Computed values

DFT-r2SCAN run on ordered Mg₀.₂Zn₀.₈O (I4/mmm, no. 139), (110)-oriented surface, slab thickness = 4.3 Å finished: calculated smallest direct gap = 2.244 eV; vs experiment: Mg0.2Zn0.8O (alloy, Fm-3m): smallest direct gap = 4.73 eV (film, abstract says band gap)
DFT-PBEsol run on ordered Hf₀.₅Zr₀.₅Se₂ (I4̄m2, no. 119), (100)-oriented surface, slab thickness = 10.5 Å finished: calculated smallest direct gap = 0.767 eV
PBEsol+D3(BJ) run on CdHgTe2 (P3m1), (11-20) surface, 9.2 Å film finished: calculated smallest direct gap = 1.106 eV
DFT-r2SCAN run on ilmenite-type MgGeO₃ (R3̄, no. 148), (0001)-oriented surface, slab thickness = 13.9 Å finished: calculated smallest direct gap = 4.738 eV; vs experiment: bulk MgGeO3 (Pbca): optical gap = 5.68 eV (polycrystal, 295 K, diffuse reflectance)
PBE0@PBE run on ordered Hf₀.₅Zr₀.₅O₂ (Pc, no. 7), (010)-oriented surface, slab thickness = 15.9 Å finished: calculated smallest direct gap = 6.411 eV
DFT-PBEsol run on Li₂PbGeS₄ (I4̄2m, no. 121) finished: calculated smallest direct gap = 2.257 eV
PBE0@PBE run on SrPbCl₄ (R3̄m, no. 166), (112̄0)-oriented surface, slab thickness = 5.0 Å finished: calculated smallest direct gap = 6.071 eV
DFT-PBEsol run on Cs₂SnBrCl₅ (I4mm, no. 107), (100)-oriented surface, slab thickness = 7.4 Å finished: calculated smallest direct gap = 2.608 eV
HSE06@PBE run on α-cristobalite-like CO2 (P41212), (100) surface, 6.1 Å film finished: calculated smallest direct gap = 7.226 eV
HSE06@PBE run on 1T-HfS2 (P-3m1), sheet, 3 layers finished: calculated smallest direct gap = 2.984 eV
rSCAN run on In2CS (P3m1), (11-20) surface, 7.6 Å film finished: calculated smallest direct gap = 0.781 eV
HSE06@PBE run on ordered In₀.₂₅Ga₀.₂₅Al₀.₅N (I4̄, no. 82) finished: calculated smallest direct gap = 3.104 eV
HSEsol run on ordered Hf₀.₅Zr₀.₅NI (R3m, no. 160), two-dimensional structure, number of layers: 2 finished: calculated smallest direct gap = 2.788 eV
AM05 run on ordered Mg₀.₅Zn₀.₅Se (P6₃mc, no. 186), (101̄0)-oriented surface, slab thickness = 3.6 Å finished: calculated smallest direct gap = 2.703 eV
HSEsol run on SnO₂, (110)-cut slab, thickness of about 7 Å, with substitution of the outermost Sn by Zr finished: calculated smallest direct gap = 3.306 eV
HSE06@PBE run on BiSb3Se3Te3 (Pm) (remark: doubtful: the gap is so narrow that the bands may be crossed or inverted) finished: calculated smallest direct gap = 0.135 eV
DFT-PBE run on InAl₂AsSb₂ (P3m1, no. 156), (112̄0)-oriented surface, slab thickness = 4.4 Å finished: calculated smallest direct gap = 1.505 eV
HSE06@PBE run on ordered In₀.₆Al₀.₄As (Imm2, no. 44) finished: calculated smallest direct gap = 1.109 eV
DFT-HSE06 run on GeSb₂S₂Te₂ (R3m, no. 160), two-dimensional structure, 1-layer finished: calculated smallest direct gap = 1.392 eV
SCAN run on GaAl₂PAs₂ (P3m1, no. 156), (112̄0)-oriented surface, slab thickness = 7.9 Å finished: calculated smallest direct gap = 1.666 eV
HSE06@PBE run on ordered SrHf₀.₅Zr₀.₅O₃ (I4/m, no. 87), (100)-oriented surface, slab thickness = 8.6 Å finished: calculated smallest direct gap = 5.289 eV
DFT-PBE run on ScInN2, (110) film, about 9 Å thick ({100} on the underlying cubic axes), with Al for the outermost Sc finished: calculated smallest direct gap = 0.847 eV
HSE06@PBE run on MgHf2O5 (Cmcm), (001) surface, 10.4 Å film finished: calculated smallest direct gap = 5.378 eV
DFT-HSE06 run on In₆Te₃Se₂S (Cm, no. 8) finished: calculated smallest direct gap = 0.701 eV
LAK run on CdCl₂ (R3̄m, no. 166), two-dimensional structure, number of layers: 2 finished: calculated smallest direct gap = 4.693 eV; vs experiment: bulk CdCl2 (R-3m): band gap = 6.4 eV (single crystal, near-normal-incidence reflectance)
PBE+D3 run on 2H-SiC, (101̄0)-oriented surface, 5.3 Å layer with hydrogen surface passivation finished: calculated smallest direct gap = 3.534 eV; vs experiment: bulk SiC (3C, F-43m): smallest direct gap = 6.0 eV (298 K)
DFT-HSE06 run on theta-Al₂O₃ finished: calculated smallest direct gap = 6.617 eV; vs experiment: Al2O3 (α (sapphire), R-3c): band gap = 8.8 eV
WC run on Cu2InAlO4 (C2/m), (010) surface, 6.2 Å film finished: calculated smallest direct gap = 0.478 eV
HSE06@PBE run on KSb (P2₁/c, no. 14), (010)-oriented surface, slab thickness = 10.6 Å (remark: doubtful: the gap is so narrow that the bands may be crossed or inverted) finished: calculated smallest direct gap = 0.189 eV; vs experiment: bulk KSb (P21/c): band gap = 0.9 eV
PBEsol0 run on ordered Hf₀.₅Ti₀.₅O₂ (P2/c, no. 13), (001)-oriented surface, slab thickness = 10.2 Å finished: calculated smallest direct gap = 5.175 eV
DFT-r2SCAN run on wurtzite GaSb (P6₃mc, no. 186), (112̄0)-oriented surface, slab thickness = 8.5 Å finished: calculated smallest direct gap = 1.593 eV; vs experiment: GaSb (P63mc): band gap = 0.84 eV (nanostructure, monochromated valence EELS onset)
DFT-r2SCAN run on ordered Si₀.₅Ge₀.₅ (I4̄m2, no. 119), (100)-oriented surface, 3.9 Å layer with hydrogen surface passivation finished: calculated smallest direct gap = 2.252 eV